| crystal | space group | case | expt. | method | remark | result |
|---|---|---|---|---|---|---|
| A15 Mo3Ge | Pm-3n | - | a = 4.933 Å (polycrystal) | RPBE | - | length of lattice vector a 4.9824 Å |
| wurtzite GaN with Zn on 12.5% of the cation sites and Sn on 12.5% of the cation sites | - | stress-free, one quasi-random Ga36Zn6Sn6N48 cell | - | DFT-r2SCAN | not checked against measurements | unit-cell dimension a 3.236 Å; c 5.256 Å |
| zirconia | P4_2/nmc | tetragonal structure | a = 5.09, c = 5.18 Å (tetragonal) | RPBE | - | length of lattice vector a 3.646 Å; lattice constant c 5.373 Å |
| layered hexagonal (held flat) GaN with Er on 25% of the cation sites | - | stress-free, one quasi-random Ga36Er12N48 cell | - | DFT-r2SCAN | not checked against measurements | unit-cell dimension a 3.472 Å; c 4.778 Å |
| zb-AlN:Li,V with Li on 16.7% and V on 16.7% of cation sites | - | unstressed, disorder represented by a single Al32Li8V8N48 quasirandom cell | - | r2SCAN+rVV10 | not checked against measurements; an electronic state is unsure | unit-cell dimension a 4.402 Å |
| tin-doped, cation-deficient Zn0.67Mg0.33O, hexagonal BN-like polymorph with planarity enforced, 2.08% dopant and 2.08% compensating vacancies on cation sites | - | unstressed, disorder represented by a single Zn30Mg16SnO48 quasirandom cell | - | DFT-r2SCAN | not checked against measurements | unit-cell dimension a 3.447 Å; c 4.382 Å |
| rutile TiO2 | - | (101) film strained 50% of the way to the lattice of IrO2, space group P21/c, the ideal rutile cell's axes | - | DFT (LDA) | not checked against measurements | length of lattice vector a 4.577 Å; unit-cell edge length b 4.496 Å; lattice constant c 2.923 Å; V/Z 30.07 Å³; largest cell-angle deviation Δθ_max from 90° 0.2 degrees |
| anatase TiO2 co-doped with 1 Pb substituting for Ti and 2 interstitial H per 8 formula units | - | most stable configuration found, fully relaxed cell, P2 symmetry, ideal anatase axes with a ≤ b | - | DFT (LDA) | not checked against measurements | length of lattice vector a 3.705 Å; unit-cell edge length b 3.705 Å; lattice constant c 10.639 Å; V/Z 36.49 Å³; largest cell-angle deviation Δθ_max from 90° 1.3 degrees |
| yttrium-doped wurtzite AlN (8.33% of cation sites) | - | (0001)-oriented film at -2% biaxial strain, single Al44Y4N48 special quasirandom structure | - | r2SCAN+rVV10 | not checked against measurements | unit-cell dimension a 3.103 Å; c 5.090 Å |
| zb-AlN:Ca,Zr with Ca on 16.7% and Zr on 16.7% of cation sites | - | unstressed, disorder represented by a single Al32Ca8Zr8N48 quasirandom cell | - | DFT-PBEsol | not checked against measurements | unit-cell dimension a 4.607 Å |
| wurtzite Ga0.75Sc0.25N with compensating vacancies on 2.08% of the cation sites and compensating vacancies on 2.08% of the N sites | - | stress-free, one quasi-random Ga35Sc12N47 cell | - | DFT (LDA) | - | unit-cell dimension a 3.243 Å; c 5.165 Å |
| wurtzite AlN with Zn on 12.5% of the cation sites and Ge on 12.5% of the cation sites | - | stress-free, one quasi-random Al36Zn6Ge6N48 cell | - | DFT-PBEsol | not checked against measurements | unit-cell dimension a 3.131 Å; c 5.048 Å |
| cubic zinc-blende AlN with 25% of the cations substituted by Y | - | unstressed, disorder represented by a single Al36Y12N48 quasirandom cell | - | r2SCAN+rVV10 | not checked against measurements | unit-cell dimension a 4.580 Å |
| anatase-type TiO2 doped with 1 Ti-site Be and 2 O-site F per 8 formula units | - | most stable configuration found, fully relaxed cell, P1 symmetry, ideal anatase axes with a ≤ b | - | DFT (LDA) | not checked against measurements | length of lattice vector a 3.706 Å; unit-cell edge length b 3.781 Å; lattice constant c 9.395 Å; V/Z 32.91 Å³; largest cell-angle deviation Δθ_max from 90° 0.6 degrees |
| polar orthorhombic (Pca21) HfO2 with La on 6.25% of the cation sites, compensating vacancies on 1.56% of the O sites and uncompensated vacancies on 1.56% of the O sites | - | stress-free, one quasi-random Hf30La2O62 cell | - | DFT (LDA) | not checked against measurements | unit-cell dimension a 5.204 Å; cell parameter b 4.995 Å; c 5.035 Å |
| erbium-doped ZrO2 in the polar Pca2_1 phase, Er on 6.25% of cation sites with compensating V_O on 1.56% of O sites | - | (111)-oriented film at -2% biaxial strain, single Zr30Er2O63 special quasirandom structure | - | DFT-r2SCAN | not checked against measurements | unit-cell dimension a 5.244 Å; cell parameter b 5.054 Å; c 5.104 Å |
| barium-doped HfO2 in the polar Pca2_1 phase, Ba on 3.12% of cation sites with compensating V_O on 1.56% of O sites | - | (111)-oriented film at -1% biaxial strain, single Hf31BaO63 special quasirandom structure | - | DFT-r2SCAN | not checked against measurements | unit-cell dimension a 5.244 Å; cell parameter b 5.015 Å; c 5.067 Å |
| polar orthorhombic (Pca21) HfO2 with Gd on 6.25% of the cation sites and compensating vacancies on 1.56% of the O sites | - | (111) film at +1% biaxial strain, one quasi-random Hf30Gd2O63 cell | - | DFT (LDA) | not checked against measurements | unit-cell dimension a 5.216 Å; cell parameter b 5.017 Å; c 5.049 Å |
| sphalerite-type Al0.67Sc0.33N with 2.08% Ca occupancy of the cation sites and 2.08% O occupancy of the anion sites | - | unstressed, disorder represented by a single Al31Sc16CaN47O quasirandom cell | - | DFT-PBEsol | not checked against measurements | unit-cell dimension a 4.548 Å |
| Ruddlesden-Popper Ca2ZrO4 | - | (001) film at +2% biaxial strain, space group Pbca, the ideal Ruddlesden-Popper cell's axes a ≤ b | - | DFT-PBEsol | not checked against measurements | length of lattice vector a 4.123 Å; unit-cell edge length b 4.123 Å; lattice constant c 11.554 Å; V/Z 98.20 Å³; average bond angle at anions shared by neighboring octahedra 148.4 degrees |
| wurtzite ZnO with Ca on 4.17% of the cation sites | - | stress-free, one quasi-random Zn46Ca2O48 cell | - | DFT (LDA) | not checked against measurements | unit-cell dimension a 3.208 Å; c 5.165 Å |
| (Zn, Zr) co-doped layered hexagonal GaN with 4.17% Zn and 4.17% Zr on the cation sites, layers held flat | - | unstressed, disorder represented by a single Ga44Zn2Zr2N48 quasirandom cell | - | DFT-r2SCAN | not checked against measurements | unit-cell dimension a 3.324 Å; c 4.755 Å |
| 180° DW on (10-10) in wurtzite-type Al0.583In0.417N | - | inversion boundary IDB* with zigzag structure, one sample of random alloy disorder on 216 sites | - | r2SCAN+rVV10 | - | lattice parameter a of a single domain 3.276 Å; monodomain lattice parameter c 5.289 Å |
| Ti,C-codoped wurtzite AlN with 8.33% of the cation sites occupied by Ti and 8.33% of the anion sites by C | - | unstressed, disorder represented by a single Al44Ti4C4N44 quasirandom cell | - | r2SCAN+rVV10 | not checked against measurements | unit-cell dimension a 3.138 Å; c 4.976 Å |